How well do first-principles methods describe CeMnNi4 (F-43m)?

Lattice constant a: calculated: DFT (PBEsol) 6.845 Å | measured: 6.989 Å (cubic MgCu4Sn-type, 300 K, neutron powder diffraction); 6.988 Å (cubic MgCu4Sn-type, 300 K, X-ray powder diffraction)
Net moment: calculated: r2SCAN meta-GGA 0.837 μB/atom | measured: 0.8233 μB (saturation moment per atom, cubic MgCu4Sn-type, 2 K, magnetization)